According to r²SCAN+rVV10, scandium(III) telluride in Fddd, #70 (remark: may be too low, without LO-TO splitting) has a phonon cutoff frequency of 265 cm-1.

According to r2SCAN, La2O(CN2)2 in C2/c has a phonon cutoff frequency of 2119 cm-1, a highest Γ-point LO phonon wavenumber of 2119 cm-1, a mean vibrational frequency of 504 cm-1, a Debye temperature from the mean phonon frequency of 966 K, a largest gap in the vibrational density of states (VDOS) of 719 cm-1 and a zero-point vibrational energy (ZPVE) of 93.7 meV/atom.

According to r²SCAN+rVV10, CaSbTe2F in P4/nmm, #129 (remark: has imaginary modes; may be too low, without LO-TO splitting) has a phonon cutoff frequency of 308 cm-1.

In experiments on VCaO3 (Pnma), the Debye temperature is 368 K. At the r²SCAN+U level, orthorhombic VCaO3 in Pnma, #62 shows a phonon cutoff frequency of 775 cm-1, a mean vibrational frequency of 348 cm-1, a Debye temperature from the mean phonon frequency of 669 K, a largest gap in the vibrational density of states (VDOS) of 96 cm-1, a zero-point vibrational energy (ZPVE) of 64.8 meV/atom and a constant-volume specific heat (Cv, 298 K) of 0.699 J g⁻¹ K⁻¹.

At the r²SCAN+rVV10 level, VRbSe2 in Fddd, #70 shows a phonon cutoff frequency of 347 cm-1, a highest Γ-point LO phonon wavenumber of 347 cm-1, a mean vibrational frequency of 141 cm-1, a Debye temperature from the mean phonon frequency of 271 K, a largest gap in the vibrational density of states (VDOS) of 42 cm-1 and a zero-point vibrational energy (ZPVE) of 26.3 meV/atom.

At the r²SCAN+rVV10 level, Ca2SrBa3Te6 in C2/m, #12 shows a phonon cutoff frequency of 194 cm-1, a highest Γ-point LO phonon wavenumber of 194 cm-1, a mean vibrational frequency of 98 cm-1, a Debye temperature from the mean phonon frequency of 187 K, a largest gap in the vibrational density of states (VDOS) of 0 cm-1 and a zero-point vibrational energy (ZPVE) of 18.2 meV/atom.

According to r2SCAN, IrSi3As2 in P1, #1 has a phonon cutoff frequency of 519 cm-1, a mean vibrational frequency of 261 cm-1, a Debye temperature from the mean phonon frequency of 501 K, a largest gap in the vibrational density of states (VDOS) of 43 cm-1, a zero-point vibrational energy (ZPVE) of 48.5 meV/atom and a constant-volume specific heat (Cv, 298 K) of 0.302 J g⁻¹ K⁻¹.

According to r²SCAN+rVV10, CrPSe4 in C2/m has a phonon cutoff frequency of 467 cm-1, a highest Γ-point LO phonon wavenumber of 467 cm-1, a mean vibrational frequency of 195 cm-1, a Debye temperature from the mean phonon frequency of 375 K, a largest gap in the vibrational density of states (VDOS) of 103 cm-1 and a zero-point vibrational energy (ZPVE) of 36.4 meV/atom.

Experiment gives NbSe2 (layered hexagonal, P63/mmc) a Debye temperature of 224 K (single crystal, calorimetric, specific heat). According to r²SCAN+rVV10, 3R-niobium diselenide in R3m, #160 has a phonon cutoff frequency of 301 cm-1, a mean vibrational frequency of 177 cm-1, a Debye temperature from the mean phonon frequency of 339 K, a largest gap in the vibrational density of states (VDOS) of 0 cm-1, a zero-point vibrational energy (ZPVE) of 32.9 meV/atom and a constant-volume specific heat (Cv, 298 K) of 0.279 J g⁻¹ K⁻¹.

In experiments on Ni2LaP2 (I4/mmm), the Debye temperature is 426 K (ThCr2Si2-type body-centred tetragonal, ceramic, calorimetric, low-temperature heat capacity). At the r2SCAN level, Ni2LaP2 in I4/mmm, #139 shows a phonon cutoff frequency of 341 cm-1, a mean vibrational frequency of 193 cm-1, a Debye temperature from the mean phonon frequency of 370 K, a largest gap in the vibrational density of states (VDOS) of 54 cm-1, a zero-point vibrational energy (ZPVE) of 35.9 meV/atom and a constant-volume specific heat (Cv, 298 K) of 0.360 J g⁻¹ K⁻¹.

At the r2SCAN level, fluoride garnet In2Li3Na3F12 shows a phonon cutoff frequency of 601 cm-1, a mean vibrational frequency of 274 cm-1, a Debye temperature from the mean phonon frequency of 525 K, a largest gap in the vibrational density of states (VDOS) of 57 cm-1, a zero-point vibrational energy (ZPVE) of 50.9 meV/atom and a constant-volume specific heat (Cv, 298 K) of 0.769 J g⁻¹ K⁻¹.

At the r²SCAN+rVV10 level, rock-salt tin(II) telluride (remark: may be too low, without LO-TO splitting) shows a phonon cutoff frequency of 144 cm-1.

According to r2SCAN, LaYO2CN2 in P3m1, #156 has a phonon cutoff frequency of 2206 cm-1, a highest Γ-point LO phonon wavenumber of 2206 cm-1, a mean vibrational frequency of 435 cm-1, a Debye temperature from the mean phonon frequency of 835 K, a largest gap in the vibrational density of states (VDOS) of 714 cm-1 and a zero-point vibrational energy (ZPVE) of 80.9 meV/atom.

According to r²SCAN+U, orthorhombic LuFeO3 in Pnma has a phonon cutoff frequency of 652 cm-1, a mean vibrational frequency of 332 cm-1, a Debye temperature from the mean phonon frequency of 637 K, a largest gap in the vibrational density of states (VDOS) of 9 cm-1, a zero-point vibrational energy (ZPVE) of 61.7 meV/atom and a constant-volume specific heat (Cv, 298 K) of 0.353 J g⁻¹ K⁻¹.

According to r2SCAN, K2Ca(CO3)2 in R-3m has a phonon cutoff frequency of 1558 cm-1, a highest Γ-point LO phonon wavenumber of 1558 cm-1, a mean vibrational frequency of 488 cm-1, a Debye temperature from the mean phonon frequency of 936 K, a largest gap in the vibrational density of states (VDOS) of 319 cm-1 and a zero-point vibrational energy (ZPVE) of 90.7 meV/atom.

At the r²SCAN+U level, FeY2SbO7 in Imma, #74 shows a phonon cutoff frequency of 799 cm-1, a mean vibrational frequency of 354 cm-1, a Debye temperature from the mean phonon frequency of 680 K, a largest gap in the vibrational density of states (VDOS) of 0 cm-1, a zero-point vibrational energy (ZPVE) of 65.9 meV/atom and a constant-volume specific heat (Cv, 298 K) of 0.452 J g⁻¹ K⁻¹.

According to r2SCAN, Cu4O3 in I4_1/amd, #141 has a phonon cutoff frequency of 668 cm-1, a mean vibrational frequency of 311 cm-1, a Debye temperature from the mean phonon frequency of 596 K, a largest gap in the vibrational density of states (VDOS) of 0 cm-1, a zero-point vibrational energy (ZPVE) of 57.8 meV/atom and a constant-volume specific heat (Cv, 298 K) of 0.462 J g⁻¹ K⁻¹.

At the r2SCAN level, CuTb3SiS7 in P6_3, #173 shows a phonon cutoff frequency of 574 cm-1, a highest Γ-point LO phonon wavenumber of 574 cm-1, a mean vibrational frequency of 221 cm-1, a Debye temperature from the mean phonon frequency of 424 K, a largest gap in the vibrational density of states (VDOS) of 96 cm-1 and a zero-point vibrational energy (ZPVE) of 41.1 meV/atom.

At the r²SCAN+U level, WAlSr2O6 in I4/mmm, #139 shows a phonon cutoff frequency of 876 cm-1, a mean vibrational frequency of 343 cm-1, a Debye temperature from the mean phonon frequency of 657 K, a largest gap in the vibrational density of states (VDOS) of 55 cm-1, a zero-point vibrational energy (ZPVE) of 63.7 meV/atom and a constant-volume specific heat (Cv, 298 K) of 0.403 J g⁻¹ K⁻¹.

At the r²SCAN+U level, cryolite-type sodium hexafluorochromate(III) shows a phonon cutoff frequency of 614 cm-1, a highest Γ-point LO phonon wavenumber of 614 cm-1, a mean vibrational frequency of 266 cm-1, a Debye temperature from the mean phonon frequency of 511 K, a largest gap in the vibrational density of states (VDOS) of 86 cm-1 and a zero-point vibrational energy (ZPVE) of 49.6 meV/atom.

At the r2SCAN level, AuPt2S4 in P2/m, #10 shows a phonon cutoff frequency of 388 cm-1, a mean vibrational frequency of 220 cm-1, a Debye temperature from the mean phonon frequency of 423 K, a largest gap in the vibrational density of states (VDOS) of 52 cm-1, a zero-point vibrational energy (ZPVE) of 41.0 meV/atom and a constant-volume specific heat (Cv, 298 K) of 0.218 J g⁻¹ K⁻¹.

At the r²SCAN+rVV10 level, Cd2SeS in I-42d, #122 shows a phonon cutoff frequency of 290 cm-1, a highest Γ-point LO phonon wavenumber of 290 cm-1, a mean vibrational frequency of 149 cm-1, a Debye temperature from the mean phonon frequency of 287 K, a largest gap in the vibrational density of states (VDOS) of 59 cm-1 and a zero-point vibrational energy (ZPVE) of 27.8 meV/atom.

According to r2SCAN, NaCl-type yttrium monoselenide has a phonon cutoff frequency of 206 cm-1, a mean vibrational frequency of 136 cm-1, a Debye temperature from the mean phonon frequency of 260 K, a largest gap in the vibrational density of states (VDOS) of 37 cm-1, a zero-point vibrational energy (ZPVE) of 25.2 meV/atom and a constant-volume specific heat (Cv, 298 K) of 0.285 J g⁻¹ K⁻¹.

According to r²SCAN+U, CdV2P4O14 in P-1, #2 has a phonon cutoff frequency of 1302 cm-1, a highest Γ-point LO phonon wavenumber of 1292 cm-1, a mean vibrational frequency of 505 cm-1, a Debye temperature from the mean phonon frequency of 969 K, a largest gap in the vibrational density of states (VDOS) of 151 cm-1 and a zero-point vibrational energy (ZPVE) of 94.0 meV/atom.

According to r2SCAN, half-Heusler PtMgSb has a phonon cutoff frequency of 254 cm-1, a mean vibrational frequency of 152 cm-1, a Debye temperature from the mean phonon frequency of 292 K, a largest gap in the vibrational density of states (VDOS) of 82 cm-1, a zero-point vibrational energy (ZPVE) of 28.3 meV/atom and a constant-volume specific heat (Cv, 298 K) of 0.208 J g⁻¹ K⁻¹.

According to r2SCAN, sodium trititanate in P2_1/m, #11 has a phonon cutoff frequency of 955 cm-1, a highest Γ-point LO phonon wavenumber of 955 cm-1, a mean vibrational frequency of 358 cm-1, a Debye temperature from the mean phonon frequency of 687 K, a largest gap in the vibrational density of states (VDOS) of 12 cm-1 and a zero-point vibrational energy (ZPVE) of 66.6 meV/atom.

According to r²SCAN+U, VAlGa2O6 in C2/c, #15 has a phonon cutoff frequency of 812 cm-1, a highest Γ-point LO phonon wavenumber of 806 cm-1, a mean vibrational frequency of 424 cm-1, a Debye temperature from the mean phonon frequency of 814 K, a largest gap in the vibrational density of states (VDOS) of 0 cm-1 and a zero-point vibrational energy (ZPVE) of 78.9 meV/atom.

At the r²SCAN+rVV10 level, Hg2MgS3 in Cmc2_1, #36 shows a phonon cutoff frequency of 379 cm-1, a highest Γ-point LO phonon wavenumber of 379 cm-1, a mean vibrational frequency of 182 cm-1, a Debye temperature from the mean phonon frequency of 349 K, a largest gap in the vibrational density of states (VDOS) of 38 cm-1 and a zero-point vibrational energy (ZPVE) of 33.8 meV/atom.

According to r²SCAN+rVV10, AlIn2As3 in I-4m2, #119 has a phonon cutoff frequency of 362 cm-1, a highest Γ-point LO phonon wavenumber of 362 cm-1, a mean vibrational frequency of 177 cm-1, a Debye temperature from the mean phonon frequency of 339 K, a largest gap in the vibrational density of states (VDOS) of 51 cm-1 and a zero-point vibrational energy (ZPVE) of 32.8 meV/atom.

According to r²SCAN+rVV10, Sr4P2Se in Fd-3m has a phonon cutoff frequency of 282 cm-1, a mean vibrational frequency of 141 cm-1, a Debye temperature from the mean phonon frequency of 270 K, a largest gap in the vibrational density of states (VDOS) of 20 cm-1, a zero-point vibrational energy (ZPVE) of 26.2 meV/atom and a constant-volume specific heat (Cv, 298 K) of 0.339 J g⁻¹ K⁻¹.

According to r2SCAN, RuY2O6 in P2_1/c, #14 (remark: may be too low, without LO-TO splitting) has a phonon cutoff frequency of 709 cm-1.

According to r²SCAN+U, Li2FeSiO4 in P21/c has a phonon cutoff frequency of 999 cm-1, a highest Γ-point LO phonon wavenumber of 999 cm-1, a mean vibrational frequency of 449 cm-1, a Debye temperature from the mean phonon frequency of 861 K, a largest gap in the vibrational density of states (VDOS) of 175 cm-1 and a zero-point vibrational energy (ZPVE) of 83.5 meV/atom.